formula & symmetry & system & functional & remark & theoretical band gap [eV] & experimental value \\
\hline
Ti6O & P-31m, trigonal & -1.2% biaxial strain in the (11-20) plane & PBEsol+DMFT & - & 0.00 & - \\
CS2 & P42/mnm & - & r2SCAN+rVV10+SOC & - & 3.10 & - \\
Ir7Sb & Fm-3m, cubic & on the lattice of Pt7Sb & r2SCAN meta-GGA & - & 0.00 & - \\
SrCu2TiS4 & I222, orthorhombic & at 3 GPa & evGW@r2SCAN & - & 1.19 & - \\
LaIr2In2 & I4/mmm, tetragonal & - & SCAN & - & 0.00 & - \\
Mg2BeZn2Te5 & I-4m2 & -2.4% uniaxial strain along [110], other dimensions held & HSE06 hybrid DFT & - & 2.79 & - \\
Ga2Al4As5P & P3m1, trigonal & - & GW (G0W0 from HSE06) & - & 2.24 & - \\
C10H8N2S2 & P21/c & at 1 GPa & HSE06+D3 & - & 3.61 & - \\
ordered MgS0.25Se0.5Te0.25 & C222, orthorhombic & +1.6% uniaxial strain along [001], other dimensions held & DFT (PBEsol) & - & 2.15 & - \\
FeCoPtPd & Pmmm, orthorhombic & - & r2SCAN-L & - & 0.00 & - \\
FeCo3 & P-6m2 & - & PBEsol+SOC & - & 0.00 & - \\
ordered In0.75Ga0.25TaO4 & C2, monoclinic & - & HSEsol & - & 5.15 & - \\
Ag3SO3F3 & R3, rhombohedral & - & GW (G0W0 from r2SCAN) & - & 2.15 & - \\
pyrite-type plumbic oxide & - & +2% uniaxial strain along [111] & DFT (PBEsol) & - & 0.00 & unstrained PbO2 (β, P42/mnm): optical gap = 1.7 eV \\
magnesium aluminium oxide spinel & Fd-3m, cubic & -1.5% biaxial strain in the (110) plane & PBEsol+D3(BJ) & - & 5.39 & - \\
alpha-strontium metasilicate & - & -1.2% uniaxial strain along [010] & SOGGA & - & 4.64 & - \\
TiPtS2Se2 & P-3m1 & -2.25% biaxial strain in the (11-20) plane & B3LYP & - & 0.48 & - \\
elemental sulfur (S) & P3_221, trigonal & +4.5% biaxial strain in the (11-20) plane, other dimensions held & B3LYP & - & 3.19 & unstrained S (orthorhombic, Fddd): band gap = 2.6 eV \\
BaEr2NiO5 & Immm, orthorhombic & - & HSE06 hybrid DFT & doubtful & 2.57 & - \\
Ir2Al3 & P6_3/mmc, hexagonal & at 6 GPa & HSE06 hybrid DFT & - & 0.00 & - \\
TiPt2CoGe2 & P-6m2, hexagonal & - & PBEsol+DMFT & - & 0.00 & - \\
Na2LiWO3F3 & R3, rhombohedral & - & HSE06 hybrid DFT & - & 6.16 & - \\
Te2Se & P6_3mc, hexagonal & started as P63mc & r2SCAN meta-GGA & - & 0.60 & - \\
Fe4CoSe8 & C2/m, monoclinic & - & HISS & - & 0.00 & - \\
LiSn2Cl5 & P1, triclinic & - & r2SCAN-L & - & 2.63 & - \\
Na2Y2SbCl5 & I4/mmm, tetragonal & at 1 GPa & GW (G0W0 from HSE06) & - & 1.35 & - \\
layered lithium nickel dioxide & R-3m, rhombohedral & at 8 GPa & TPSS & - & 0.00 & LiNiO2 (R-3m) at ambient pressure: band gap = 0.4 eV (powder) \\
Ti3Co3NiPtAl2 & Cm, monoclinic & -1.2% uniaxial strain along [010] & PBEsol+DMFT & - & 0.00 & - \\
NbSn2Se2S4 & C2/m, monoclinic & +1.5% biaxial strain in the (001) plane & HSEsol & - & 0.00 & - \\
NbW3Mo & Fmm2 & at 6 GPa & r2SCAN meta-GGA & - & 0.00 & - \\
AgMgPS2O2 & C2, monoclinic & - & HSE06 hybrid DFT & - & 3.69 & - \\
ordered In0.5Ga0.5As & R-3m, rhombohedral & - & HSE06 hybrid DFT & - & 0.00 & In0.5Ga0.5As (alloy): band gap = 0.8 eV (polycrystal, 100 K, direct, n = 5e16 to 2.5e18 cm-3, photoconductivity) \\